formula & space group & system & theory & remark & result & measured \\
\hline
orthorhombic Sc$_{2}$InN$_{3}$ & Immm & - & PW91 & - & computed band-gap energy 1.13 eV & - \\
Co2PtNi9 & P4/mmm & Cu substituting for Ni (site 4 of 4), 11.1% Cu & PBEsol & - & DOS near E$_{F}$ (about ±0.4 eV) 1.420 states/eV per atom; degree of spin polarisation around E$_{F}$ -67.49 %; total magnetic moment per cell 8.87 Bohr magnetons; maximum local spin moment 1.875 Bohr magnetons & - \\
orthorhombic Ti$_{3}$ZrO$_{8}$ & Pmm2 & neutral zirconium vacancy (VZr), 48 atoms/cell & PBEsol & - & average outward movement of the atoms coordinating the defect site 0.359 angstrom; largest displacement of a host atom 1.133 angstrom & - \\
monoclinic TaNbO$_{5}$ & Pm & - & optB88-vdW & - & computed widest DOS gap near the Fermi level E$_{F}$ 1.651 eV; computed ε(lowest unoccupied) − ε(highest occupied) 1.651 eV & - \\
GaAlO3 & R-3 & (11-20) surface, 7.4 Å film & SevenNet-0 (machine-learned potential) & - & surface energy σ 1.38 J/m2 & - \\
rhombohedral FeCoPtNi & R3m & - & EAM (force field) & doubtful: the cell and its end members may not have kept one structure & FeCo$_{2}$Ni–FePt$_{2}$Ni mixing energy (R3m endmembers as reference) -52.09 meV per atom & - \\
monoclinic InAlSb$_{2}$ & Cm & neutral antimony vacancy (VSb) (site 2 of 6), 36 atoms/cell & PBE & - & computed ε(lowest unoccupied) − ε(highest occupied) 0.000 eV & - \\
tetragonal SrCa & P4/mmm & - & SCAN & - & computed band-gap energy 0.00 eV & - \\
trigonal SiGe(11$\bar{2}$0) slab & P$\bar{3}$m1 & H-terminated 7.9 Å slab & LDA & - & E$_{vac}$ − E$_{CBM}$ 3.59 eV & - \\
tetragonal PbTiO$_{3}$ & - & - & HSE06 & - & computed band-gap energy 3.26 eV & - \\
orthorhombic TaW$_{2}$(001) slab & Fmmm & 6.8 Å slab & PBEsol & doubtful: it includes the strain energy of another functional's geometry & surface energy σ 3.65 J/m2 & - \\
Pb2SSe & P4/mmm & (110) surface, 9.0 Å film & WC & - & computed band-gap energy 0.58 eV & bulk PbS0.5Se0.5 (alloy, Fm-3m): band gap = 0.33 eV (300 K) \\
trigonal GaAlNP & P3m1 & - & MS2 & - & computed band-gap energy 0.00 eV & - \\
hexagonal TiMoN$_{2}$ & P$\bar{6}$m2 & - & SevenNet-l3i5 (machine-learned potential) & without LO-TO splitting & highest phonon wavenumber at q = 0 (without LO–TO splitting) 610 cm-1 & - \\
rock-salt CdS & Fm-3m & (001) surface, 13.6 Å film & LAK & - & E$_{vac}$ − E$_{VBM}$ 5.38 eV & CdS (P63mc): ionisation energy = 7.21 eV \\
monoclinic BaBiO$_{3}$ & C2/m & - & optB88-vdW & - & DOS near E$_{F}$ (about ±0.4 eV) 0.055 states/eV per atom & - \\
m-HfO$_{2}$(010) slab & - & 7.8 Å slab & HSE06@PBE & - & computed band-gap energy 3.36 eV & bulk HfO2 (monoclinic, P21/c): band gap = 5.8 eV \\
RuAl & - & (110) film, about 11 Å thick, with Ta for the outermost Al & PBE & - & avg. NN distance r$_{NN}$ 2.595 angstrom; out-of-plane distance between the outermost atoms 8.673 angstrom; first-neighbor distance from a substitutional site to the film's host atoms 2.602 angstrom & - \\
orthorhombic InGaAlAs$_{3}$ & Pmm2 & zinc-on-aluminum substitution (ZnAl) (site 2 of 2), doped with 25% zinc & PBEsol & - & a-axis length 4.091 angstrom; lattice parameter b 12.21 angstrom; c-axis length 5.849 angstrom; doped-site bond distance d$_{avg}$, averaged over the 4 nearest neighbours 2.440 angstrom; per-atom volume change ΔV/V$_{0}$ -0.442 % & - \\
monoclinic InGaSc$_{2}$O$_{6}$ & Cm & - & revPBE & - & effective mass of electrons 0.39 m₀ & - \\
Cs2Au2Br3Cl3 & Fmm2 & - & HSE06@PBE & - & computed band-gap energy 1.47 eV & - \\
tetragonal Na$_{4}$MgAu & I422 & neutral gold vacancy (VAu), 24 atoms per supercell, pure elements as reference & PET-OMAD-S (machine-learned potential) & - & formation enthalpy 1.29 eV & - \\
SnGe7 & Amm2 & neutral Ge vacancy (site 5 of 5), 32-atom cell & GFN1-xTB (tight binding) & - & DOS near E$_{F}$ (about ±0.4 eV) 0.259 states/eV per atom & - \\
monoclinic La$_{2}$Cl$_{3}$Br$_{3}$ & Pm & - & PET-OMat-S+D3(BJ) (machine-learned potential) & - & B$_{0}$ 33 GPa & - \\